Simulation summary

hybrid DFT (HSE06) run on Tl2LiSbI6 [Fm-3m], at the lattice parameters of Cs2LiSbI6 finished: calculated band-gap energy = 2.3 eV
DFT (PBE) run on Hf3Ti2NbN6 [Amm2], +1.12% [001]/[010] shear strain finished: calculated band-gap energy = 0.0 eV
DFT (r2SCAN) run on AgScTe2 [P4/mmm], at 1 GPa finished: calculated band-gap energy = 0.0 eV
optB88-vdW run on TaWS2Te2 [Cm], +2% uniaxial strain along [010] finished: calculated band-gap energy = 0.0 eV
GW (G0W0 from PBE) run on ordered Ga0.5Al1.5O3 [R3] finished: calculated band-gap energy = 7.3 eV; vs observed: Ga0.5Al1.5O3 (alloy, R-3c): band gap = 7.88 eV (film, XPS energy-loss onset)
SCAN run on FeSb2 [Pnnm] finished: calculated band-gap energy = 0.0 eV; vs observed: band gap = 0.03 eV (single crystal, thermally activated resistivity)
hybrid DFT (HSE06) run on Na2YAuBr6 [Fm-3m], at the lattice parameters of Na2YAuCl6 finished: calculated band-gap energy = 2.7 eV
DFT (PBE) run on cubic HfO2 [Fm-3m], at 3 GPa finished: calculated band-gap energy = 3.9 eV; vs observed: HfO2 (monoclinic, P21/c) at ambient pressure: band gap = 6.0 eV (approximate)
HSE03 run on ordered Hf0.5Ti0.5S2 [P2/m] (remark: doubtful: the step to a band edge, which was taken from another method's bands, may not hold here) finished: calculated band-gap energy = 0.7 eV
HSE06@PBE run on PbHgTe2 [P3m1] finished: calculated band-gap energy = 0.9 eV
PBE0@PBE run on Ta2O5 [I4/mmm] finished: calculated band-gap energy = 4.1 eV; vs observed: Ta2O5 (phase not stated): band gap = 3.9 eV
HSE06@PBE run on BaAl2HfO6 [P4/mmm] finished: calculated band-gap energy = 3.8 eV
GLLB-SC run on Cs2HgCl4 [P21], ε_biax = +1.6% in the (010) plane, all other strains zero finished: calculated band-gap energy = 5.3 eV
GW (G0W0 from PBE) run on GeSi5 [I-4m2] finished: calculated band-gap energy = 1.1 eV
DFT (LDA) run on HfGeSi2O8 [I-4m2] finished: calculated band-gap energy = 1.2 eV
hybrid DFT (HSE06) run on In4PAsSb2 [P3m1], -1.5% biaxial strain in the (0001) plane finished: calculated band-gap energy = 0.0 eV
GFN1-xTB (tight binding) run on cubic diamond (C), biaxially strained by +3% in the (001) plane finished: calculated band-gap energy = 5.0 eV; vs observed: unstrained C (diamond, Fd-3m): band gap = 5.5 eV (298 K)
HSE06@PBE run on ordered W0.5Mo0.5Te2 [P-6m2], biaxially strained by -0.5% in the (0001) plane finished: calculated band-gap energy = 1.1 eV
DFT (PBE) run on TaTiS4, freestanding sheet finished: calculated band-gap energy = 0.0 eV
DFT (PBE) run on Sr3ZrTi2O9 [P4/mmm], on the lattice of Ba3ZrTi2O9 finished: calculated band-gap energy = 1.7 eV
DFT (PBEsol) run on PbO, freestanding sheet finished: calculated band-gap energy = 2.7 eV
r2SCAN+D3(BJ) run on Bi2S3 [R-3m] finished: calculated band-gap energy = 0.8 eV; vs observed: Bi2S3 (Pnma): band gap = 1.3 eV (direct)
BLYP run on Hf4Zr3Mn [Pmm2], +3.38% shear strain between [001] and [010] finished: calculated band-gap energy = 0.0 eV
DFT (PBE) run on cubic CsGeCl3 [Pm-3m] finished: calculated band-gap energy = 1.1 eV
DFT (PBE) run on ordered Na0.5Li0.5CoO2 [Pmm2], ε_[001] = -0.8%, uniaxial finished: calculated band-gap energy = 0.0 eV
DFT (PBEsol) run on SnWO5 [Pm], at 10 GPa finished: calculated band-gap energy = 0.2 eV
rSCAN run on TaSbO5 [I4mm] finished: calculated band-gap energy = 2.1 eV
PBE0@PBE run on HfC [P63mc], biaxially strained by -0.5% in the (0001) plane finished: calculated band-gap energy = 2.1 eV
optB86b-vdW run on W3NbS4Te4 [Pm], biaxially strained by +1.2% in the (010) plane finished: calculated band-gap energy = 0.0 eV
GW (G0W0 from PBE) run on löllingite-type RuAs2 finished: calculated band-gap energy = 0.8 eV; vs observed: optical gap = 0.8 eV (300 K, direct, approximate)
PBE+D3(BJ) run on ordered GaTe0.5Se0.5 [R3m], ε_biax = +2% in the (0001) plane, all other strains zero finished: calculated band-gap energy = 0.2 eV; vs observed: GaTe0.5Se0.5 (alloy, monoclinic, C2/m): band gap = 1.8 eV (nanostructure, photoluminescence)
GFN1-xTB (tight binding) run on GeSi3C3Sn [Pmm2] finished: calculated band-gap energy = 0.0 eV